First-principles data

crystal & space group & case & functional & remark & result & lab value \\
\hline
B$_{2}$Al$_{4}$P$_{3}$As$_{3}$ & P3m1, #156 & - & r2SCAN+D4 & - & lowest optical phonon frequency at Γ (imaginary shown as negative) 50.79 cm⁻¹ & - \\
Ag$_{2}$TeF$_{6}$ & P-31m, #162 & - & AM05 & without LO-TO splitting & highest Γ-point phonon frequency 474 cm⁻¹ & - \\
Mn$_{3}$FeB$_{2}$ & Fmm2, #42 & +2% (001) biaxial strain & r2SCAN meta-GGA & - & longest Mn bond length in the first coordination shell 2.704 Å; strain perpendicular to the (001) plane -2.345 % & - \\
Cu$_{2}$NaPSeS$_{3}$ & Cm, #8 & - & r2SCAN meta-GGA & - & formation energy -0.6 eV/atom & - \\
lithium peroxide & P-62m, #189 & under uniaxial strain of +3% in the [1-100] direction, other dimensions fixed & DFT (PBEsol) & - & strain energy per atom 3.082 meV atom⁻¹; uniaxial stress σ (positive in tension) 4.787 GPa & - \\
ordered In$_{0.5}$Al$_{0.5}$O & Pna2$_{1}$, #33 & - & r2SCAN meta-GGA & without LO-TO splitting & highest Γ-point phonon frequency 931 cm⁻¹ & - \\
La$_{2}$AsTe & P4/mmm, #123 & using the La$_{2}$AsSe cell parameters & r2SCAN+D3(BJ) & - & calculated E$_{g}$ 0.0 eV & - \\
Cu$_{2}$Ba$_{4}$Sb$_{3}$P & Cm, #8 & - & r2SCAN meta-GGA & - & lowest optical phonon frequency at Γ (imaginary shown as negative) 55.01 cm⁻¹ & - \\
cadmium orthogermanate & C2/m, #12 & using the Cd$_{2}$HfO$_{4}$ cell parameters & r2SCAN meta-GGA & - & lowest optical phonon frequency at Γ (imaginary shown as negative) -114.1 cm⁻¹ & - \\
Al$_{2}$PtMo & P4/mmm, #123 & - & SevenNet-l3i5 (machine-learned potential) & - & bulk elastic modulus 187 GPa & - \\
SrHgIn2Ge & I4mm & -0.8% biaxial strain in the (110) plane & HSE06 hybrid DFT & - & calculated E$_{g}$ 0.0 eV & - \\
Pd$_{3}$Fe & P4/mmm, #123 & - & PBEsol+SOC & - & magnetization M 0.0 Bohr magnetons per atom & Pd3Fe (Pm-3m): saturation moment per atom = 1.147 μB (experimental moment per unit cell) \\